| Crystal | Symmetry | Case | Theory | Remark | Result | experimental value |
|---|---|---|---|---|---|---|
| Fe₉CoPtPd | Pm | under uniaxial strain of -0.8% in the [001] direction | DFT (PBEsol) | - | lattice constant a 5.008 Å; lattice constant b 4.044 Å; lattice constant c 7.087 Å; density 9.987 g/cm³; mean distance to the nearest neighbour 2.453 Å; shortest distance from Pd to its first shell of neighbours 2.470 Å | - |
| KNaH2O2 | Pm | - | HSE06@PBE | - | computed band gap 4.7 eV | - |
| defect chalcopyrite cadmium aluminum selenide | - | (001) plane strained biaxially by +2.4% | PBE0@PBE | - | computed smallest direct gap 3.597 eV | unstrained CdAl2Se4 (I-4): band gap = 3.08 eV (13 K, optical energy gap) |
| face-centered cubic magnesium | - | - | MEAM (force field) | - | volume 23 Å³ per atom | Mg (P63/mmc): volume = 23.79 Å³/atom (diffraction) |
| MoHf₂C₃ | P6₃mc | under uniaxial strain of +1.5% in the [112̄0] direction | DFT (PBEsol) | - | density of states within about 0.4 eV of the Fermi level 0.655 states/eV per atom; energy relative to the unstrained cell 0.660 meV/atom; uniaxial stress, positive in tension 0.975 GPa | - |
| MgAl | R3̄m | - | DFT (PBE) | - | density 2.187 g/cm³; mean distance to the nearest neighbour 3.009 Å; lattice constant a 3.030 Å; mean distance from the Mg site to its 12 nearest neighbours 3.020 Å | - |
| TiMo₃N₄ | P2/m | - | DFT (PBE) | - | density of states within about 0.2 eV of the Fermi level 0.449 states/eV per atom | - |
| HfTiSi4 | Amm2 | +2% uniaxial strain along [100] | DFT (PBEsol) | - | volume 15 Å³ per atom | - |
| Li₄CaCdGe₂ | R3̄m | (0001) plane strained biaxially by -2% | DFT (PBEsol) | - | density of states within about 0.2 eV of the Fermi level 0.248 states/eV per atom | - |
| chalcopyrite CuAlSe2 | I-42d | - | PBE+D2 | doubtful: it includes the strain energy of another functional's geometry | energy of formation -0.6 eV per atom | - |
| LaAgZn | P6̄m2 | in the unit cell of LaAgCu | DFT (PBE) | - | mean distance to the nearest neighbour 2.852 Å; mean distance from the Zn site to its 3 nearest neighbours 2.644 Å | - |
| rutile-type iridium oxide | - | (110) plane strained biaxially by +1% | DFT (PBE) | without LO-TO splitting | top optical phonon 710 cm⁻¹ | unstrained IrO2 (rutile, P42/mnm): highest zone-centre phonon = 752 cm⁻¹ (A1g, highest of Raman-active modes only, Raman scattering) |
| YGa₂N₃ | Immm | - | rev-vdW-DF2 | - | lowest optical phonon at the zone centre (negative if imaginary) -257.6 cm⁻¹ | - |
| Hf₂W₂C₃ | R3̄m | - | r2SCAN meta-GGA | doubtful: it includes the strain energy of another functional's geometry | energy of formation -0.3 eV per atom | - |
| barium titanate | R3̄ | - | DFT (PBE) | without LO-TO splitting | top optical phonon 662 cm⁻¹ | BaTiO3 (P4mm): highest zone-centre phonon = 515 cm⁻¹ (single crystal, Raman) |
| Ba₂Bi₂O₅ | P2₁/c | (001) plane strained biaxially by +1.2% | DFT (PBE) | - | mean electron mass 0.65 electron masses | - |
| ordered Sc₀.₆₂₅Al₀.₃₇₅N | R3̄m | at p = 12 GPa | PBE0 | - | computed smallest direct gap 3.360 eV | - |
| Cu₃PAs | Pmm2 | - | DFT (PBE) | - | density of states within about 0.2 eV of the Fermi level 0.508 states/eV per atom | - |
| ordered ScGa₀.₅Al₀.₅O₃ | Cm | - | optB88-vdW | - | computed band gap 2.9 eV | - |
| Mg₄SnZnO₆ | P2/m | at p = 6 GPa | SevenNet-l3i5 (machine-learned potential) | - | volume 10 Å³ per atom | - |
| BaSrHf2O6 | P4/mmm | - | HSE06@PBE | - | computed band gap 5.4 eV | - |
| Pt₃Ni₃Al₂ | Pmmm | - | PET-OMat-S (machine-learned potential) | - | volume 13 Å³ per atom | - |
| ordered Sn₀.₂₅Ge₀.₅Si₀.₂₅O₂ | C2 | - | DFT (PBE) | - | computed band gap 2.9 eV | - |
| ordered WTe₁.₅S₀.₅ | - | atomically thin sheet, isotropic in-plane strain of +1.5% | DFT (PBEsol) | doubtful | electron affinity 4.1 eV | - |